DFT results

BaTaNO2 in P4mm by SevenNet-0+D3(BJ) (machine-learned potential) (remark: without LO-TO splitting) => highest phonon wavenumber at q = 0 (without LO–TO splitting) 623 1/cm
tetragonal ordered HgSi0.5Ge0.5P2 in I-4, tetragonal by PET-OMat-S (machine-learned potential) (remark: without LO-TO splitting) => highest phonon wavenumber at q = 0 (without LO–TO splitting) 435 1/cm
pyrite-type platinum pernitride, biaxial ε∥ = +2.4%, (001) plane by DFT-r2SCAN (remark: without LO-TO splitting) => highest phonon wavenumber at q = 0 (without LO–TO splitting) 869 1/cm; vs observed: unstrained PtN2 (Pa-3): highest zone-centre phonon = 891 cm⁻¹ (Raman)
cubic BiAu4Ca4Sb3 in P-43m, cubic, with the lattice vectors of Sr4Au4BiSb3 by SevenNet-0 (machine-learned potential) (remark: without LO-TO splitting) => highest phonon wavenumber at q = 0 (without LO–TO splitting) 131 1/cm
cubic Ag3CrS4 in P-43m, cubic, with the lattice vectors of CrAg3Se4 by DFT-PBEsol (remark: without LO-TO splitting) => highest phonon wavenumber at q = 0 (without LO–TO splitting) 383 1/cm
Pd2In3 in P-3m1 by DFT-PBEsol (remark: without LO-TO splitting) => highest phonon wavenumber at q = 0 (without LO–TO splitting) 180 1/cm
tetragonal In2PdAgAu2 in P-4m2, tetragonal by DFT-PBEsol (remark: without LO-TO splitting) => highest phonon wavenumber at q = 0 (without LO–TO splitting) 168 1/cm
tetragonal NiTiZr2 in P4/mmm, tetragonal by DFT-PBEsol (remark: without LO-TO splitting) => highest phonon wavenumber at q = 0 (without LO–TO splitting) 250 1/cm
hexagonal InNi in P6/mmm, hexagonal, with the lattice vectors of CuIn by DFT-PBEsol (remark: without LO-TO splitting) => highest phonon wavenumber at q = 0 (without LO–TO splitting) 220 1/cm
tetragonal CuAg2Mo2 in I4mm, tetragonal, +2.4% uniaxial strain parallel to [001] by DFT-r2SCAN (remark: without LO-TO splitting) => highest phonon wavenumber at q = 0 (without LO–TO splitting) 213 1/cm
monoclinic ordered Ba0.5Sr0.5Au2AgZn2 in C2/m, monoclinic, pressure: 3 GPa by DFT-PBEsol (remark: without LO-TO splitting) => highest phonon wavenumber at q = 0 (without LO–TO splitting) 194 1/cm
orthorhombic GaMg2PN4 in Pmn21, orthorhombic by PET-OMat-S (machine-learned potential) (remark: without LO-TO splitting) => highest phonon wavenumber at q = 0 (without LO–TO splitting) 897 1/cm
tetragonal AuNa3I2 in I4/mmm, tetragonal by PET-MAD-S 1.6 (machine-learned potential) (remark: without LO-TO splitting) => highest phonon wavenumber at q = 0 (without LO–TO splitting) 164 1/cm
rhombohedral ordered LiMg0.5Zn0.5N in R3m, rhombohedral, strained +3% in shear between [11-20] and [1-100] by DFT-r2SCAN (remark: without LO-TO splitting) => highest phonon wavenumber at q = 0 (without LO–TO splitting) 568 1/cm
zinc-blende CdS in F-43m by DFT-PBEsol (remark: without LO-TO splitting) => highest phonon wavenumber at q = 0 (without LO–TO splitting) 235 1/cm; vs observed: CdS (F-43m): highest zone-centre phonon = 246 cm⁻¹ (film, 4.1 nm, 100 K, in situ resonant Raman)
orthorhombic GaTiSi in Cmcm, orthorhombic, pressure: 6 GPa by PET-OMat-S (machine-learned potential) (remark: without LO-TO splitting) => highest phonon wavenumber at q = 0 (without LO–TO splitting) 416 1/cm
L12 Pd3Pt, biaxial ε∥ = -2%, (001) plane by EAM (force field) (remark: without LO-TO splitting) => highest phonon wavenumber at q = 0 (without LO–TO splitting) 218 1/cm
AlSnTe3 in P-31m by r2SCAN+rVV10 (remark: without LO-TO splitting) => highest phonon wavenumber at q = 0 (without LO–TO splitting) 277 1/cm
monoclinic TiIn2F6 in C2/m, monoclinic by optB88-vdW (remark: doubtful: it relaxed to a cell whose proportions differ from the given one's by over 8%; without LO-TO splitting) => highest phonon wavenumber at q = 0 (without LO–TO splitting) 569 1/cm
trigonal ordered Cd0.375Zn0.625S0.75Se0.25 in P3m1, trigonal by DFT-r2SCAN (remark: without LO-TO splitting) => highest phonon wavenumber at q = 0 (without LO–TO splitting) 338 1/cm
orthorhombic FeTi3 in Immm, orthorhombic by DFT (LDA) (remark: without LO-TO splitting) => highest phonon wavenumber at q = 0 (without LO–TO splitting) 310 1/cm
orthorhombic ordered Mg0.5Zn0.5S0.75Te0.25 in Amm2, orthorhombic, pressure: 2 GPa by PET-OMat-S (machine-learned potential) (remark: without LO-TO splitting) => highest phonon wavenumber at q = 0 (without LO–TO splitting) 389 1/cm
hexagonal WC in P-6m2, +2.4% uniaxial strain along [0001] by DFT-PBEsol (remark: without LO-TO splitting) => highest phonon wavenumber at q = 0 (without LO–TO splitting) 597 1/cm
hexagonal ScC2 in P6/mmm, hexagonal, with the lattice vectors of ScB2 by PET-OMAD-S (machine-learned potential) (remark: without LO-TO splitting) => highest phonon wavenumber at q = 0 (without LO–TO splitting) 429 1/cm
rhombohedral ordered CdSe0.6Te0.4 in R3m, rhombohedral, +0.75% uniaxial strain parallel to [0001] by DFT-r2SCAN (remark: without LO-TO splitting) => highest phonon wavenumber at q = 0 (without LO–TO splitting) 193 1/cm
triclinic Mg3CaAs2N6 in P1, triclinic by DFT-PBEsol (remark: without LO-TO splitting) => highest phonon wavenumber at q = 0 (without LO–TO splitting) 843 1/cm
GaNiFe2 inverse Heusler alloy by DFT-PBEsol (remark: without LO-TO splitting) => highest phonon wavenumber at q = 0 (without LO–TO splitting) 270 1/cm
rhombohedral ordered CdS0.25Se0.25Te0.5 in R3m, rhombohedral, biaxial ε∥ = +1%, (0001) plane by DFT-PBEsol (remark: without LO-TO splitting) => highest phonon wavenumber at q = 0 (without LO–TO splitting) 263 1/cm
rhombohedral ordered In0.4Ga0.6As0.8Sb0.2 in R3m, rhombohedral, with the lattice vectors of In2Ga3P4Sb by PET-MAD-S 1.6 (machine-learned potential) (remark: without LO-TO splitting) => highest phonon wavenumber at q = 0 (without LO–TO splitting) 292 1/cm
hexagonal InFeO3 in P63/mmc, at 3 GPa by DFT-r2SCAN (remark: not the ground state; without LO-TO splitting) => highest phonon wavenumber at q = 0 (without LO–TO splitting) 658 1/cm
trigonal Ti6N in P-31m, trigonal, (0001) in-plane biaxial strain of +1.5%, no out-of-plane cell relaxation by GFN1-xTB (tight binding) (remark: without LO-TO splitting) => highest phonon wavenumber at q = 0 (without LO–TO splitting) 316 1/cm
tetragonal AgSr2LiO4 in P4/mmm, tetragonal, -1.5% uniaxial strain parallel to [001] by MACE-MPA-0+D3(BJ) (machine-learned potential) (remark: without LO-TO splitting) => highest phonon wavenumber at q = 0 (without LO–TO splitting) 548 1/cm